First-principles data

- Sc3InAl2N6 [Cm], -0.75% biaxial strain parallel to (001): DFT-PBEsol unit-cell edge length a 15.83 Å, unit-cell parameter b 3.077 Å, lattice parameter c 5.400 Å, calculated density 5.189 g/cm3, mean distance to the closest neighbouring atom 2.129 Å, shortest In nearest-neighbour distance 2.202 Å
- TaWS4, 2D sheet: DFT-r2SCAN vacuum work function 5.97 eV
- GaAl2Sb3 [Cc]: DFT-PBEsol hole effective mass m_h* harmonically averaged over directions 0.128 mₑ
- AlTaO4 [C2/m], P-1 ordering, 65% unlike pairs: MACE-MPA-0 (machine-learned potential) atomic volume 12.9 Å³/atom; vs experiment: AlTaO4 (Pbcn): volume = 10.06 Å³/atom (diffraction)
- rock-salt VC [Fm-3m]: DFT-PBE calculated density 5.829 g/cm3, mean distance to the closest neighbouring atom 2.078 Å, unit-cell edge length a 4.155 Å, average V-site bond length (6 nearest neighbors) 2.078 Å; vs experiment: density = 5.77 g/cm³ (specific gravity), a = 4.165 Å (B1)
- FeSi2 [Fmmm]: DFT-PBEsol net magnetization 0.00 μB per atom
- MnTi2O4 [I-4m2], with the lattice vectors of MnCr2O4: DFT-PBE density of states within about 0.4 eV of the Fermi energy 0.454 states/eV per atom, spin polarisation near the Fermi level 7.01 %, maximum local spin moment 4.122 μB
- Fe3CoPtNi [P4mm]: EAM (force field) (remark: doubtful: it relaxed to a cell whose proportions differ from the given one's by over 8%; without LO-TO splitting) highest Γ-point phonon frequency 284 cm⁻¹
- V2O5 [P-1], +2% biaxial strain parallel to (100): PET-MAD-S 1.6+D3(BJ) (machine-learned potential) strain-induced change in total energy 7.788 meV atom⁻¹, average in-plane normal stress (+ tensile, − compressive) 4.835 GPa
- TaMoN2Cl2 [P-6m2]: PBE+D3(BJ) density of states within about 0.2 eV of the Fermi energy 0.514 states/eV per atom
- Cd3SeTe2 [Imm2], -1.5% biaxial strain parallel to (010): DFT-PBEsol hole effective mass m_h* harmonically averaged over directions 0.133 mₑ, strain-induced change in total energy 3.333 meV atom⁻¹, average in-plane normal stress (+ tensile, − compressive) -1.050 GPa
- ordered Sn0.5Si0.5O2 [C2]: MACE-MPA-0 (machine-learned potential) (remark: without LO-TO splitting) highest Γ-point phonon frequency 1106 cm⁻¹
- BaAl2ZrO6 [I-42m]: DFT-PBEsol heat of formation -3.00 eV/atom
- HfNb2VO8 [Cmmm], +1.6% uniaxial strain along [001], other dimensions held: DFT-PBEsol spin polarisation near the Fermi level 65.61 %, maximum local spin moment 1.515 μB, strain-induced change in total energy 3.170 meV atom⁻¹, applied uniaxial stress (σ > 0 for tension) 5.835 GPa
- NbW4 [R-3m]: PET-OMat-S (machine-learned potential) atomic volume 16.5 Å³/atom
- ZrTi3Si2Ge2 [Pm]: SevenNet-l3i5 (machine-learned potential) heat of formation -0.72 eV/atom